First-principles data

With optB88-vdW, we obtain for Al substituting for Ge in IrPdGe in P4/nmm (1 in 8) a density of electronic states g(E) within roughly 0.4 eV on either side of the Fermi level of 0.677 states/eV per atom.
Calculations on a neutral sulfur vacancy (site 4 of 4) in ordered Ta₀.₇₅Nb₀.₂₅S₂ in #8 (24-site supercell, all Δμ = 0 relative to the elemental phases) with PBE+D3(BJ) yield a defect formation enthalpy ΔH_f of 2.84 eV.
With r²SCAN+D3(BJ), we obtain for a two-dimensional crystal of ordered Sb₂S₁.₅Se₁.₅ in #10 (1 monolayer) a conduction-band effective mass of 0.16 m_e.
With PBE, we obtain for a (101̄0) slab of Ti₂CO in #166 (film thickness 5.2 Å) a density of electronic states g(E) within roughly 0.2 eV on either side of the Fermi level of 0.590 states/eV per atom.
Calculations on ordered ThSe₀.₅S₂.₅ in #6 with rVV10 yield an E_f of -1.64 eV per atom.
Calculations on InAl₂YN₄ in #10 with r²SCAN (remark: doubtful: the result may have an error that comes from the set-up or the analysis) yield a conduction-band effective mass of 0.25 m_e.
With LDA, we obtain for a (0001) slab of Hg₃Li in #194 (film thickness 7.1 Å) a surface energy of 0.65 J m-2.
With HSEsol, we obtain for AlGa₅N₆ in #8 a calculated largest eigenvalue gap in the neighborhood of the Fermi level of 3.283 eV and a calculated HOMO-LUMO energy gap ΔE_HL of 3.283 eV.
With PET-OMat-S (machine-learned potential), we obtain for a neutral germanium vacancy (site 5 of 5) in ordered Ge₂.₅Si₀.₅N₄ in #6 (28-site supercell, all Δμ = 0 relative to the elemental phases) a defect formation enthalpy ΔH_f of 8.85 eV.
With r²SCAN, we obtain for a (110) slab of Cu₂HfSc in #123 (film thickness 6.8 Å) a density of electronic states g(E) within roughly 0.2 eV on either side of the Fermi level of 1.083 states/eV per atom.
Calculations on a neutral zinc vacancy in ZnSiO₃ in #12 (30-atom supercell) with PBE yield a mean outward relaxation of the nearest neighbours around the defect of 0.122 angstrom and a displacement d_max of the most displaced host atom of 0.281 angstrom.
With PBEsol, we obtain for Fe2P-type Pd₂Ge (remark: doubtful: it includes the strain energy of another functional's geometry) an E_f of -0.57 eV per atom.
Calculations on a neutral sulfur antisite on the selenium site (site 1 of 2) in ordered SnS₁.₅Se₀.₅ in #156 (36-site supercell, all Δμ = 0 relative to the elemental phases) with PBE+D3(BJ) yield a defect formation enthalpy ΔH_f of -0.31 eV.
Calculations on Mo₃TaW₄ in #6 with r²SCAN yield a cell volume per atom of 16.3 Å3/atom.
With TPSS, we obtain for P substituting for C (site 4 of 4) in Si7C4Ge3 in R3m (25% P) a density of electronic states g(E) within roughly 0.4 eV on either side of the Fermi level of 0.263 states/eV per atom.
With PBE, we obtain for an antimony-on-sulfur substitution in rock-salt EuS in #225 (12.5% Sb doping) a unit cell dimension a of 5.933 angstrom, a mean distance between the dopant and its 6 nearest neighbours of 3.046 angstrom and a ΔV_atom/V_atom of 5.086 %.
With r²SCAN, we obtain for vacancy-ordered double perovskite SnCs₂Br₆ in #225 a cell volume per atom of 36.7 Å3/atom.
Calculations on PdGe in #198 with PET-OMAD-S (machine-learned potential) yield a cell volume per atom of 15.3 Å3/atom. Experimentally, PdGe (Pnma) has a volume of 15.75 Å³/atom (diffraction).
With PET-MAD-S 1.6 (machine-learned potential), we obtain for NaLiAl2S4 in P3m1 an E_f of -1.26 eV per atom.
Calculations on the (11-20) surface of GeSi3 in R3m (7.8 Å film, hydrogen-capped) with PBEsol yield a calculated band gap of 1.09 eV.
With PET-OMat-S (machine-learned potential), we obtain for a (100) slab of ordered GaAs₀.₄Sb₀.₆ in #44 (film thickness 6.3 Å) a surface energy of 0.48 J m-2.
With WC, we obtain for the (111) surface of Ag in Fm-3m (9.4 Å film) a density of electronic states g(E) within roughly 0.2 eV on either side of the Fermi level of 0.293 states/eV per atom.
With PBEsol, we obtain for NiPtIr₂Si₄ in #6 a cell volume per atom of 13.8 Å3/atom.
Calculations on a neutral niobium antisite on the bismuth site in BiNb₆Sb in #200 (32-atom supercell) with r²SCAN yield a mean outward relaxation of the nearest neighbours around the defect of -0.044 angstrom and a displacement d_max of the most displaced host atom of 0.045 angstrom.